Computed values

tetragonal ZrSn2HfO8 [I-4, No. 82] was studied in HSE06@PBE, where its computed bandgap energy equals 4.61 eV.

Within GGA-PBE, rhombohedral ScAlO3 [R3c, No. 161] ((0001) in-plane biaxial strain of +1%) is found to have a computed lowest direct band-gap energy E_dir of 4.691 eV.

Within GGA-PBEsol, rhombohedral Y2ScInN4 [R3m, No. 160] (under an applied pressure of 8 GPa) is found to have an electron band mass of 0.35 mₑ.

Within GGA-PBEsol, monoclinic In5Ga3Te8 [C2, No. 5] is found to have a formation enthalpy of -0.24 eV per atom.

Within GGA-PBE, trigonal Ba2HfZrTe6 [P-3m1, No. 164] (under an applied pressure of 1 GPa) is found to have an a-axis length of 7.734 Å, a c of 6.565 Å, a ρ_calc of 6.396 g/cm³, a mean nearest-neighbor separation of 3.076 Å, a shortest Ba–neighbor distance in the first coordination shell of 3.863 Å and a longest Ba bond length in the first coordination shell of 3.920 Å.

CuPt-ordered In2AsSb was studied in PET-OMAD-S (machine-learned potential), where its formation enthalpy equals -0.11 eV per atom.

Within GGA-PBE, monoclinic La2Y2N3F3 [Pm, No. 6] is found to have a harmonic mean of the directional hole effective masses of 1.220 mₑ.

orthorhombic TlGaSeTe [Fmmm, No. 69] (-1.6% uniaxial deformation along [100]) was studied in GGA-PBEsol, where its a-axis length equals 6.493 Å, its cell length b equals 11.43 Å, its c equals 11.78 Å, its ρ_calc equals 7.304 g/cm³, its mean nearest-neighbor separation equals 2.698 Å and its shortest Se–neighbor distance in the first coordination shell equals 2.453 Å.

GeSi3 [Pmn21] (-1.5% biaxial strain in the (001) plane) was studied in GGA-PBEsol (remark: without LO-TO splitting), where its maximum zone-center phonon frequency (no LO-TO splitting) equals 505 cm⁻¹. Measurements on Si0.75Ge0.25 (diamond-type random alloy, Fd-3m) find a highest zone-centre phonon of 502 cm⁻¹ (film, 300 K, Raman scattering).

CaTl2Si2 [P4mm] (+0.5% biaxial strain in the (110) plane) was studied in r2SCAN+D3(BJ) (remark: doubtful), where its DOS within ~0.2 eV of E_F equals 0.213 states/eV per atom.

A 2D slab of GaS (biaxial strain ε_∥ = +3.6%) was studied in PET-OMat-S (machine-learned potential) (remark: without LO-TO splitting), where its maximum zone-center phonon frequency (no LO-TO splitting) equals 322 cm⁻¹.

Within PET-OMat-S (machine-learned potential), rhombohedral TiTaNb2Ru8 [R3m, No. 160] is found to have a formation enthalpy of -0.05 eV per atom.

orthorhombic BN [Fmm2, No. 42] ((010) in-plane biaxial strain of -2.4%) was studied in r2SCAN+rVV10, where its computed lowest direct band-gap energy E_dir equals 5.378 eV. As measured, BN (hexagonal (h-BN), P63/mmc) has a smallest direct gap of 6.45 eV (film, doped, 300 K, photocurrent excitation spectroscopy).

Within r²SCAN, tetragonal AgCd2CCl [P4/mmm, No. 123] (shear strain of +2.25% between the [100] and [001] directions) is found to have a mean nearest-neighbor separation of 2.428 Å, a shortest Ag–neighbor distance in the first coordination shell of 2.218 Å and a longest Ag bond length in the first coordination shell of 2.218 Å.

monoclinic SnSi3Ge4 [Cm, No. 8] (ordered, space group Cm, 33% unlike pairs) was studied in GGA-PBE, where its volume per atom equals 23.8 Å3/atom.

cubic perovskite CsSrF3 was studied in DFT-LDA, where its computed bandgap energy equals 6.29 eV.

Within MACE-MPA-0 (machine-learned potential), tetragonal NbMoC [P4/nmm, No. 129] (remark: without LO-TO splitting) is found to have a maximum zone-center phonon frequency (no LO-TO splitting) of 607 cm⁻¹.

monoclinic Ga2Al2N3Sb [Pm, No. 6] was studied in r²SCAN (remark: without LO-TO splitting), where its maximum zone-center phonon frequency (no LO-TO splitting) equals 836 cm⁻¹.

monoclinic GaAl3N4 [Cm, No. 8] ((001) biaxial strain, ε_∥ = +2.4%, ε_⊥ = 0) was studied in GGA-PBEsol, where its computed lowest direct band-gap energy E_dir equals 3.031 eV. Measurements on GaAl3N4 (alloy, P63mc) find a band gap of 5.2 eV (film, doped, 295 K, photoluminescence).

Within optB88-vdW, tetragonal Ba2SnO4 [I4/mmm, No. 139] (cell parameters taken from Ba2PbO4) is found to have a computed lowest direct band-gap energy E_dir of 2.100 eV.

Pb2BiNbO6 [Amm2] (+1% uniaxial strain along [001]) was studied in GGA-PBE (remark: doubtful), where its harmonic mean of the directional hole effective masses equals 0.821 mₑ.

trigonal ScGe2SbTe5 [P3m1, No. 156] was studied in rev-vdW-DF2, where its volume per atom equals 29.1 Å3/atom.

hexagonal SiC [P63/mmc, No. 194] was studied in RPBE (remark: doubtful: it includes the strain energy of another functional's geometry), where its energy relative to wurtzite equals 852.8 meV per atom.

LiNbO3-type MnTiO3 ((0001) in-plane biaxial strain of +1.5%) was studied in r²SCAN (remark: doubtful), where its electron band mass equals 2.45 mₑ.

Within HSE03, AlAsO4 [P3121] (+1% biaxial strain in the (0001) plane) is found to have a computed bandgap energy of 5.40 eV.

hexagonal Ti3C2Al [P63/mmc, No. 194] was studied in GGA-PBE, where its DOS within ~0.4 eV of E_F equals 0.322 states/eV per atom.

trigonal In3Al3PAs5 [P3m1, No. 156] was studied in PET-OMAD-S (machine-learned potential), where its stiffness matrix element C44 equals 25.27 GPa, its Poisson's ratio from the Hill-averaged bulk and shear moduli equals 0.296, its Vickers hardness (empirical model) equals 4.381 GPa, its longitudinal wave velocity of the polycrystalline aggregate equals 4.670 km s⁻¹, its S-wave velocity of the polycrystalline material equals 2.513 km s⁻¹ and its Debye temperature Θ_D from the average sound velocity equals 285.6 K.

tetragonal SbAl2PAs2 [I-4m2, No. 119] (under an applied pressure of 2 GPa) was studied in revPBE, where its DOS within ~0.2 eV of E_F equals 0.334 states/eV per atom.

Within rev-vdW-DF2, orthorhombic PbTe [Cmcm, No. 63] is found to have an electron band mass of 0.19 mₑ. As measured, PbTe (halite, Fm-3m) has an electron mass of 0.21 m_e (density-of-states).

Within GGA-PBE, hexagonal WP [P-6m2, No. 187] (under an applied pressure of 2.5 GPa) is found to have a DOS within ~0.2 eV of E_F of 0.368 states/eV per atom and an average Fermi velocity of 7.025 10⁵ m/s.

HgTe [F-43m] was studied in r²SCAN, where its Hill shear modulus equals 13.68 GPa, its VRH Young's modulus equals 36.83 GPa, its stiffness matrix element C11 equals 50.23 GPa, its stiffness matrix element C12 equals 34.91 GPa, its stiffness matrix element C44 equals 20.15 GPa and its Poisson's ratio from the Hill-averaged bulk and shear moduli equals 0.347. In the lab, it shows a shear modulus of 14.7 GPa, a Young's modulus of 39.4 GPa (290 K, Hill average from single-crystal stiffnesses), a C11 of 54.8 GPa (zincblende, 290 K), a C12 of 36.6 GPa (cubic), a C44 of 21.1 GPa (zinc blende, 300 K) and a Poisson's ratio of 0.35 (290 K, Hill average from single-crystal stiffnesses).

Within PBE+D3(BJ), ZrPtS4 [P2/m] (+1.6% biaxial strain in the (100) plane) is found to have a strain energy per atom of 4.219 meV per atom and an avg. in-plane stress (+ = tension) of 2.169 GPa.